First-principles data

Within r²SCAN, Ag2CrO2 [P-3m1] is found to have a compression modulus of 141 GPa.

BiPd2Te3 [P-3m1] was studied in r²SCAN+rVV10, where its shear modulus G equals 23 GPa and its Young's modulus equals 62 GPa.

Sr2TeBr2 [P-3m1] (temperature: 300) was studied in HSE, where its lattice part of the thermal conductivity parallel to c at 300 K (Boltzmann transport theory, HSE06 hybrid DFT) equals 0.36 W/mK.

AuCu3-type Pd$_3$La was studied in r²SCAN, where its ρ$_{ph}$(300 K) along the most conductive axis equals 7.88 μΩ·cm.

Within r²SCAN, alpha-PbO2-type calcium chloride is found to have a formation enthalpy of -2.74 eV atom⁻¹. In the lab, CaCl2 (hydrophilite, Pnnm) shows a formation enthalpy of -795 kJ/mol (298 K).

Within r²SCAN, Ti3NbO8 [P2/m] is found to have a formation enthalpy of -3.18 eV atom⁻¹.

Sc$_2$TeSe$_2$ [No. 71] was studied in r²SCAN, where its r2SCAN phonon thermal conductivity in the a direction at 300 K from Boltzmann transport theory equals 7.41 W/mK, its κ$_{lat}$,b (300 K, BTE, r2SCAN) equals 6.79 W/mK, its lattice thermal conductivity κ$_L$ in the c direction at 300 K from the phonon BTE with the r2SCAN functional equals 4.73 W/mK, its Λ at κ$_{cum}$/κ$_L$ = 0.5 (r2SCAN phonon BTE, 300 K) equals 35.5 nm, its isotropic average of the lattice thermal conductivity tensor at 300 K without isotopic disorder (phonon Boltzmann equation, r2SCAN meta-GGA) equals 6.40 W/mK and its four-phonon contribution to the total scattering rate of heat-carrying phonons at 300 K (r2SCAN) equals 14.1 %.

The (001) face of BiCa$_2$F [No. 129] was studied in r²SCAN+rVV10, where its γ$_{surf}$ equals 0.58 J/m^2.

AlKTe$_2$ [No. 140] was studied in HSE, where its calculated min. direct gap equals 2.54 eV.

Within r²SCAN+U+rVV10, W$_4$Gd$_2$O$_{15}$ [No. 2] is found to have a formation enthalpy of -2.59 eV atom⁻¹.

lacunar spinel V$_4$GaSe$_8$ [No. 216] was studied in r²SCAN, where its mean atomic volume equals 20.4 A^3/atom. As measured, it has a volume of 20.02 Å³/atom (diffraction).

Ni$_3$CoFe [No. 63] was studied in r²SCAN, where its shear modulus G equals 98 GPa and its Young's modulus equals 254 GPa.